DFT results

Compound	Symmetry	Functional	Volume [Å^3/atom]	lab value
Sc2GaSn3	I41/amd	r2SCAN+D3(BJ)	21.6	-
IrNiRhAl4	Amm2	HSE06	14.2	-
SiV₃	Fm3̄m	r2SCAN	12.8	SiV3 (Pm-3n): volume 13.24 Å³/atom (diffraction)
Bi₂Ge₂O₇	C2/m	HSE06	14.9	-
ordered Na₀.₇₅Li₀.₂₅O	Amm2	HSE06	13.9	-
Zr3SnO8	Immm	rigid-ion Morse (force field)	12.6	-
VMo4Sn	Cmmm	PBEsol	15.6	-
S₂Se₄Sn₃	C2/m	rev-vdW-DF2	25.3	-
BiO₃Sr	C2/m	PET-OMat-S (machine-learned potential)	16.2	BiO3Sr (P21/c): volume 15.38 Å³/atom (diffraction)
Ag₄La	Cmcm	PET-OMat-S (machine-learned potential)	23.3	-
AsBa₈H₄Sb₃	I4mm	PET-MAD-S 1.6 (machine-learned potential)	31.4	-
chalcopyrite Sb₂SiZn	-	PET-OMAD-S (machine-learned potential)	27.1	-
Ag₃CdPt	Cm	HSE06	17.5	-
Ga₂GeTe	I4̄2d	vdW-DF-C09	27.1	-
Ti2I5Br	Amm2	r2SCAN+D3(BJ)	34.6	-
AlAsGaP	I4̄m2	r2SCAN	17.5	-
AgGdSi	P6̄2m	r2SCAN	20.4	-
Al₂Ga₃N₂P₃	I4̄m2	PBEsol	16.0	-
Sr2SnO2S2	C2/m	r2SCAN+D3(BJ)	19.6	-
Ir₇Rh₂	P3̄1m	PBEsol	13.9	-
BiGaO₄	Cmmm	MACE-MPA-0 (machine-learned potential)	12.4	-
Mg₂SSe₄Zn₃	P1	PBEsol	23.1	-
MgO₂Sn	Pmm2	SCAN+rVV10	16.6	-
Nb5Sn	Cmmm	PBEsol	18.0	-